DFT results

| compound | space group | system | functional | remark | result | expt. |
|---|---|---|---|---|---|---|
| double perovskite IrCaBa₂O₆ | - | - | GGA-PBEsol | - | formation energy -2.21 eV per atom | - |
| BaSrV2O6 | P-6m2 | - | GGA-PBE | doubtful: it includes the strain energy of another functional's geometry | formation energy -2.82 eV per atom | - |
| ScAuSSe | R3m | - | SevenNet-l3i5 (machine-learned potential) | doubtful: it relaxed to a cell whose proportions differ from the given one's by over 8% | volume 24.8 Å³ per atom | - |
| hcp Ag | P63/mmc | - | rev-vdW-DF2 | doubtful | mean Fermi velocity 13.28 10⁵ m/s | - |
| Cd₂SnSeTe₂ | Imm2 | - | SevenNet-0 (machine-learned potential) | without LO-TO splitting | highest zone-center phonon 110 cm⁻¹ | - |
| Al₂ScBiO₆ | I4̄2m | at a pressure of 8 GPa | HSE06 hybrid DFT | - | calculated band gap 3.83 eV | - |
| CrPS4 | - | sheet, +0.5% biaxial strain in its plane | GGA-PBE | - | largest spin moment on one atom 3.136 μB | - |
| famatinite-type Ga₀.₇₅Al₀.₂₅As | - | biaxially strained by +0.5% in the (100) plane | GLLB-SC | - | calculated band gap 1.44 eV | Ga0.75Al0.25As (alloy, F-43m): band gap = 1.81 eV (film, 300 K, direct, reflectivity) |
| Ga4NAsSb2 | R3m | - | MACE-MPA-0 (machine-learned potential) | - | elastic constant C11 54.07 GPa; elastic constant C12 52.31 GPa; elastic constant C13 29.88 GPa; elastic constant C33 102.1 GPa; elastic constant C44 20.72 GPa | - |
| ordered W₀.₇₅Mo₀.₂₅Se₁.₇₅Te₀.₂₅ | P3m1 | uniaxial strain ∥ [11̄00]: +3% | rev-vdW-DF2 | - | energy relative to the unstrained cell 9.084 meV/atom; uniaxial stress, positive in tension 4.667 GPa | - |
| Ti₃WO₈ | P2/m | - | GGA-PBEsol | - | formation energy -2.82 eV per atom | - |
| ZnTe₂O₅ | Pbcn | - | MACE-MPA-0 (machine-learned potential) | - | formation energy -1.30 eV per atom | - |
| CuAu-ordered InGaSb2 | P-4m2 | +2% biaxial strain in the (001) plane | GGA-PBEsol | - | strain normal to the (001) plane -2.096 % | - |
| NbWN2I2 | Cm | - | PBE+D3(BJ) | - | formation energy -0.12 eV per atom | - |
| gamma-Nb4N3 | I4/mmm | +3.6% shear strain between [110] and [001] | GGA-PBE | - | mean distance to the nearest neighbour 2.178 Å; shortest distance from Nb to its first shell of neighbours 2.163 Å; longest distance from Nb to its first shell of neighbours 2.201 Å | - |
| ordered Mg₀.₂₅Zn₀.₇₅O | I4̄2m | - | GGA-PBEsol | - | lattice constant a 4.554 Å; lattice constant c 9.104 Å; density 5.003 g/cm³; mean distance to the nearest neighbour 1.969 Å; shortest distance from Mg to its first shell of neighbours 1.965 Å; longest distance from Mg to its first shell of neighbours 1.965 Å | - |
| NbTi₂HfSi₄ | Pmmm | - | GGA-PBE | without LO-TO splitting | highest zone-center phonon 373 cm⁻¹ | - |
| ordered CuCl₀.₇₅Br₀.₂₅ | P3m1 | - | PBE0 | - | calculated band gap 2.29 eV | - |
| B2 AgMg | - | - | SCAN | - | density of states within about 0.2 eV of the Fermi level 0.268 states/eV per atom; mean Fermi velocity 13.50 10⁵ m/s | - |
| ordered Cd₀.₅Hg₀.₅Te | R3m | - | Stillinger-Weber (force field) | - | volume 33.8 Å³ per atom | - |
| Co₂RuNb | P4/mmm | - | LDA (VWN) | - | density of states within about 0.2 eV of the Fermi level 1.031 states/eV per atom; mean Fermi velocity 3.306 10⁵ m/s | - |
| ordered Al₀.₆Ga₀.₄P₀.₂As₀.₈ | R3m | - | GFN1-xTB (tight binding) | - | volume 22.4 Å³ per atom | - |
| W₂Ta | Fmmm | biaxially strained by -0.75% in the (001) plane | SevenNet-0 (machine-learned potential) | - | volume 16.8 Å³ per atom | - |
| ordered InSe₀.₅S₀.₅ | Pmn2₁ | - | MACE-MPA-0 (machine-learned potential) | - | volume 27.0 Å³ per atom | - |
| Cs2SnBr3I3 | Fmm2 | +1.2% biaxial strain in the (100) plane | GGA-PBE | - | lattice constant a 11.46 Å; lattice constant b 11.85 Å; lattice constant c 11.91 Å; density 4.126 g/cm³; mean distance to the nearest neighbour 3.067 Å; shortest distance from Br to its first shell of neighbours 2.669 Å | - |
| PtRb₂Si₂ | P3̄m1 | - | HSE06@PBE | - | calculated smallest direct gap 0.481 eV | - |
| Ge₃Hf₃N₈ | P6̄ | biaxially strained by -3% in the (0001) plane | HSE06@PBE | - | calculated smallest direct gap 2.675 eV | - |
| BiSbS3 | - | sheet, -0.75% uniaxial strain in its plane, at right angles to a shortest lattice vector | DFT-LDA | doubtful | electron affinity 5.22 eV | - |
| ordered In₀.₅Al₀.₅As₀.₅Sb₀.₅ | Pmm2 | using the GaAlAsSb cell parameters | PET-OMat-S (machine-learned potential) | - | bulk modulus 76 GPa | - |
| ordered MoS₀.₅Te₁.₅ | P3m1 | biaxially strained by +2% in the (0001) plane | rev-vdW-DF2 | - | strain normal to the (0001) plane -1.185 % | - |
| ordered Zr₀.₅Ti₀.₅O₂ | P4̄m2 | - | HSE06 hybrid DFT | - | calculated smallest direct gap 4.128 eV | Zr0.5Ti0.5O2 (alloy, Pbcn): band gap = 3.65 eV (diffuse reflectance at room temperature) |
| LiMg2 | P-6m2 | - | WC | doubtful: it includes the strain energy of another functional's geometry | energy relative to the P-3m1 structure -8.86 meV/atom | - |